{"formula": "Pt2NiCuAl6", "sg": "P3m1", "case": "neutral aluminum-site vacancy (VAl) (next to 3 Cu and 3 Pt), 30-atom cell", "xc": "r2SCAN", "mean outward shift of the defect site's first shell of neighbours [Å]": -0.069, "largest shift of a host atom [Å]": 0.071}
{"formula": "IrRhZnSn", "case": "slab cut parallel to the (110) plane, about 9 Å thick", "xc": "r2SCAN", "density of states within about 0.2 eV of the Fermi level [states/eV per atom]": 0.537}
{"formula": "Mg2Au9Zn", "sg": "P4/mmm", "case": "neutral Mg vacancy, 24-atom cell, from the pure elements", "xc": "HSE06", "remark": "doubtful: it includes the strain energy of another functional's geometry", "defect formation energy [eV]": 1.9}
{"formula": "(0001) body-centered cubic V surface", "case": "10.6 Å film", "xc": "LDA", "work function [eV]": 4.2, "measured": "V (Im-3m): work function 4.3 eV"}
{"formula": "rock-salt AgCl", "sg": "Fm-3m", "case": "Pt substituting for Ag, 1 in 16", "xc": "HSE06", "remark": "doubtful", "calculated widest gap near the Fermi level [eV]": 0.931, "measured": "undoped AgCl (Fm-3m): band gap 3.2 eV (298 K)"}
{"formula": "(010) BaCu2Ga5 surface", "sg": "Immm", "case": "7.1 Å film", "xc": "r2SCAN", "density of states within about 0.2 eV of the Fermi level [states/eV per atom]": 0.320}
{"formula": "(001) Au8In2Ge surface", "sg": "Immm", "case": "5.9 Å film", "xc": "TM", "work function [eV]": 4.6}
{"formula": "La3InO6", "sg": "Cmc2_1", "case": "arsenic replacing oxygen (AsO) (site 4 of 4), 1 in 24", "xc": "r²SCAN+D3(BJ)-ATM", "net spin moment of the cell [μB]": 1, "largest spin moment on one atom [μB]": 0.455}
{"formula": "SrOsO3", "sg": "C2/m", "xc": "MS-B86bl", "remark": "doubtful: it includes the strain energy of another functional's geometry", "energy of formation [eV/atom]": -1.6}
{"formula": "ordered Ga0.4Al0.6N", "sg": "R3m", "case": "neutral nitrogen-site vacancy (VN) (site 3 of 5), 40-atom cell, from the pure elements", "xc": "optB88-vdW", "remark": "doubtful: it includes the strain energy of another functional's geometry", "defect formation energy [eV]": 3.8}
{"formula": "Sc2RuCo", "sg": "Fm-3m", "xc": "PET-OMat-S (machine-learned potential)", "volume [Å³/atom]": 16}
{"formula": "FeCoNiAl", "sg": "F-43m", "xc": "PBEsol", "lattice constant a [Å]": 5.651}